DFT results

At the B3PW91 level, RbAgS in No. 187 shows a computed band gap of 1.57 eV.

According to HSE06, ZrTiMo₂Si₄ in No. 6 has a computed band gap of 0.00 eV.

At the HSE06 level, Ag₃Au₂Zn in No. 123 (constrained to the Mg₃Au₂Zn lattice) shows a computed band gap of 0.00 eV.

According to sX-LDA, SrAgRhH₆ in No. 216 has a computed band gap of 3.54 eV.

At the HSE06 level, Hf₂GeSiO₈ in No. 35 (constrained to the Hf₂SnSiO₈ lattice) shows a computed band gap of 4.21 eV.

According to HSE06, Sn₃GeSe₄ in No. 6 has a computed band gap of 0.95 eV.

According to LDA, CaMg₅As₄ in No. 164 (biaxial ε_∥ = -4.5%, (10-10) plane) has a computed band gap of 0.49 eV.

At the HSE06 level, Ca2PtNi3 in R-3m shows a computed band gap of 0.00 eV.

According to MN12-SX, Na3TaS2Se2 in Fmm2 has a computed band gap of 2.72 eV.

In experiments on AlN (P63mc), the band gap is 6.28 eV (hexagonal, 0 K). At the DD-r2SCANH level, wurtzite aluminium nitride shows a computed band gap of 6.55 eV.

When unstrained TeO3 (R-3c) is measured, the optical gap is 3.1 eV (at an unstated temperature, by diffuse reflectance). At the r2SCAN0+SOC level, beta-tellurium(VI) oxide (biaxial ε_∥ = -4.5%, (11-20) plane) shows a computed band gap of 4.60 eV.

According to B1WC, Ag2CuVTe4 in P-42m has a computed band gap of 1.38 eV.

When unstrained InGaZnO4 (phase not stated) is measured, the band gap is 3.4 eV. According to optB88-vdW, InGaZnO4 in R3m (-1% biaxial strain in the (10-10) plane) has a computed band gap of 1.35 eV.

Experimentally, Ga2AlN3 (alloy, P63mc) has a band gap of 4.09 eV (film, photoluminescence peak). At the PBEsol level, Ga2AlN3 in P3m1 (+3% uniaxial strain along [0001], other dimensions held) shows a computed band gap of 1.99 eV.

At the HISS level, RhAl₃ in No. 15 shows a computed band gap of 0.00 eV.

According to LAK, TaW3Mo4 in Pmmm (-1.5% biaxial strain in the (100) plane) has a computed band gap of 0.00 eV.

According to DSH, Mg₃ZnO₄ in No. 44 has a computed band gap of 5.93 eV.

According to r2SCAN50, Au₃NbTe₄ in No. 215 has a computed band gap of 3.51 eV.

According to HSE06, Zr₄Zn₃In in No. 123 (constrained to the Zr₄Au₃In lattice) has a computed band gap of 0.00 eV.

Measurements on Ga0.5In0.5P (alloy, F-43m) find a band gap of 1.9 eV (298 K, direct, random alloy (disordered Ga/In)). At the DD-RSH-CAM level, CuAu-ordered InGaP₂ shows a computed band gap of 1.69 eV.

At the OFR2 level, HfTaGaC in No. 164 (biaxial ε_∥ = +1%, (11-20) plane) shows a computed band gap of 0.00 eV.

According to ωB97X, AgAuAl₂O₄ in No. 187 (uniaxial [0001] strain of +3%, laterally clamped) has a computed band gap of 6.16 eV.

According to DD-r2SCANH, Ca₂SnI₆ in No. 12 has a computed band gap of 3.85 eV.

According to PBEsol+DMFT, Ti3Pt2CoAl3 in P-62m has a computed band gap of 0.00 eV.